Computed values

hcp Ag(0001) surface (P63/mmc, hexagonal), t_film = 9.6 Å / PBE / surface energy per unit area 0.73 J/m^2 [measured: Ag (Fm-3m): mean surface energy = 1.086 J/m²]
B33 NiZr(010) surface (Cmcm, orthorhombic), t_film = 15.0 Å / PET-OMat-S (machine-learned potential) / surface energy per unit area 1.29 J/m^2
cubic BN(110) surface, t_film = 3.8 Å / PBEsol / EA 5.87 eV [measured: BN (cubic, F-43m): electron affinity = -0.3 eV]
BC2N (P2221), neutral N interstitial, under -0.8% of biaxial strain in the (010) plane, 64-atom cell, from the pure elements / PBE (remark: doubtful: it includes the strain energy of another functional's geometry) / E_form 8.30 eV
ordered Mg0.25Cd0.25Zn0.5S(11-20) surface (P3m1, trigonal), t_film = 6.0 Å / PBE / EA 3.65 eV
Ti3Ta (Fm-3m, cubic) / PBE / calculated density 7.734 g/cm3 / ⟨d_NN⟩ 2.829 Å / unit-cell edge length a 6.532 Å / Ta–neighbour distance averaged over the 8 closest atoms 2.829 Å / Ti–neighbour distance averaged over the 8 closest atoms 2.829 Å
AlMo6Si (Pm-3, cubic) / PBE / density of states within about 0.4 eV of the Fermi energy 0.481 states/eV per atom
Cu (Fm-3m), (110) surface, 7.5 Å film / PBE / density of states within about 0.2 eV of the Fermi energy 0.327 states/eV per atom
SnGeSb2Te5(010) surface (Cm, monoclinic), t_film = 9.3 Å / r2SCAN / surface energy per unit area 0.21 J/m^2
half-Heusler CoTiSb (F-43m, cubic) / PBE / average volume per atom 17.0 Å^3/atom
Sn3Ge6SeS5Te3 (P31m) / PET-OMAD-S (machine-learned potential) / E_form -0.25 eV atom⁻¹
PtPdSTe (R3m, rhombohedral), nanosheet, 3 layers thick / LDA (remark: doubtful) / electron work function 5.79 eV
Ga3P2Sb(11-20) surface (P3m1, trigonal), t_film = 6.0 Å / PBEsol / theoretical minimum direct band gap 0.250 eV [measured: Ga3P2Sb (alloy, F-43m): band gap = 1.65 eV (film)]
LiNbF6 (R-3), Ru substituting for Nb, 1 in 4 / PBE / M_tot per cell 3 μB / largest single-site spin moment (m_max) 2.107 μB
CuZrSi2 (P4/nmm, tetragonal), substitutional As impurity at the Si site (4-fold site), 1-in-16 replacement / SevenNet-0 (machine-learned potential) / substitutional energy -0.21 eV
In2Ga2Se3Te (P3m1), Pb substituting for In (site 1 of 2), 1 in 8 / PBE+D3(BJ) / unit-cell edge length a 3.999 Å / length of lattice vector c 16.60 Å / average distance from the dopant site to its 4 nearest neighbors 2.797 Å / per-atom volume change ΔV/V_0 1.080 %